With DFT-PBE, we obtain for wurtzite InN in P63mc (+1.2% biaxial strain in the (0001) plane) an atomic volume of 16.3 Å³/atom. Experimentally, unstrained InN (P63mc) has a volume of 15.39 Å³/atom (diffraction).
Calculations on CsCl-type AlIr ((001) in-plane biaxial strain of -0.5%) with DFT-PBEsol yield an atomic volume of 13.3 Å³/atom.
With PET-OMAD-S (machine-learned potential), we obtain for BrCs$_{2}$I in P4/mmm, #123 an atomic volume of 42.1 Å³/atom.
Calculations on AlB2-type B$_{2}$Mg in P6/mmm, #191 (ε_[0001] = -0.8%, uniaxial) with vdW-DF-cx yield an atomic volume of 9.7 Å³/atom. Experiment gives unstrained B2Mg (P6/mmm) a volume of 9.68 Å³/atom (diffraction).
Calculations on SeZn with DFT-PBE yield an atomic volume of 23.6 Å³/atom. Experimentally, it has a volume of 22.76 Å³/atom (diffraction).
Calculations on Ag$_{2}$Si$_{2}$Sr in I4/mmm, #139 with PET-OMAD-S (machine-learned potential) yield an atomic volume of 19.5 Å³/atom. Measurements on it find a volume of 20.11 Å³/atom (diffraction).
With MS2, we obtain for cubic K3Sb in Fm-3m an atomic volume of 37.7 Å³/atom. In experiments on K3Sb (Fm-3m), the volume is 38.29 Å³/atom (diffraction).
Calculations on β-cristobalite SiO2 in I-42d with PET-OMAD-S (machine-learned potential) yield an atomic volume of 15.2 Å³/atom. Experimentally, SiO2 (P3221) has a volume of 12.54 Å³/atom (diffraction).
With PBE+D3, we obtain for 3C-CSi in F$\bar{4}$3m, #216 (ε_[110] = +2%, uniaxial) (remark: doubtful) an atomic volume of 10.5 Å³/atom. As measured, unstrained CSi (F-43m) has a volume of 10.35 Å³/atom (diffraction).
Calculations on AlN$_{2}$Sc in P$\bar{4}$m2, #115 with PW91+SOC yield an atomic volume of 12.6 Å³/atom.